KNaAg2Se2 in P-3m1
functional: MS-PBEl
volume: 26 Å³ per atom

ordered Ga0.5Al0.5P in P-4m2
functional: DFT (LDA)
volume: 20 Å³ per atom

orthorhombic BaSi2 in Pnma, -0.8% equibiaxial strain in (010)
functional: MACE-MPA-0 (machine-learned potential)
volume: 29 Å³ per atom
experimental value: unstrained BaSi2 (Pnma): volume 29.03 Å³/atom (diffraction)

fluorite-type CoSi2 in Fm-3m
functional: DFT (r2SCAN)
volume: 12 Å³ per atom
experimental value: volume 12.87 Å³/atom (diffraction)

B2 N1 P1 in Pmn21
functional: PET-OMAD-S (machine-learned potential)
volume: 9 Å³ per atom

ordered Ba0.5Ca0.5Se3 in Amm2
functional: HSE12s
volume: 32 Å³ per atom

La2 O6 Sc1 Y1 in P-6m2
functional: DFT (PBEsol)
volume: 19 Å³ per atom

ordered WS0.5Se1.5 in P-1
functional: r²SCAN+rVV10
volume: 21 Å³ per atom